Calculated properties

Compound; Space group; Case; Theory; Volume per atom [Å3/atom]; measured
Rh3PtCo4; R3m; under 5 GPa; MACE-MPA-0 (machine-learned potential); 12.8; -
Cu2ScHfSi2; P21/m; -; PET-OMAD-S (machine-learned potential); 15.0; -
SnIn5Sb2AsTe; P1; (001) plane strained biaxially by +3%; PET-OMat-S+D3(BJ) (machine-learned potential); 35.2; -
CdTiO3; I4/mcm; -; DFT-r2SCAN; 11.1; CdTiO3 (Pna21): volume = 11.03 Å³/atom (diffraction)